DFT-PBEsol gives a neutral silver antisite on the magnesium site (AgMg) in KMgAgSe2 (Cmme, no. 67) (30-site supercell, all Δμ = 0 relative to the elemental phases) a ΔEf of 2.8 eV.

DFT (LDA) predicts that ordered GaP0.5As0.5 (P-1, no. 2) has a computed bandgap of 0.0 eV. As measured, GaP0.5As0.5 (alloy, F-43m) has a band gap of 2.0 eV (300 K).

DFT-r2SCAN predicts that the Ca6O5F (010) surface (C2/m, no. 12) (film 15.2 angstroms in thickness) has a density of states within about 0.2 eV of the Fermi energy of 0.126 states/eV per atom.

DFT (LDA) gives the (001) surface of Y2PbTe4 (C2/m) (6.8 Å film) an ionization potential of 5.7 eV.

DFT-r2SCAN gives a neutral vacancy on the nickel sublattice (VNi) (site 5 of 5) in Fe3PtNi8 (P2/m, no. 10) (24-site supercell, all Δμ = 0 relative to the elemental phases) a ΔEf of 1.6 eV.

DFT-r2SCAN predicts that In3Al2P5 (C2) has an a-axis lattice constant of 12.77 Å, a b-axis lattice constant of 5.727 Å, a c lattice constant of 9.030 Å, a density of 3.924 g/cm³, an average distance from each atom to its closest neighbor of 2.422 Å and a conventional unit cell angle β of 134.8 °.

r2SCAN+rVV10 gives germanium on the antimony site (GeSb) in Sc4CuC2Sb (P-6m2, no. 187) (1 in every 4 substituted) (remark: doubtful: the cells may differ in a second way, such as a distortion that only some of them made, so their differences needn't come from the stated change) a ΔE_sub of 0.3 eV.

DFT-r2SCAN gives NaICl2 (P63/mmc, no. 194) a hole effective mass (harmonic mean over directions) of 1.240 m0.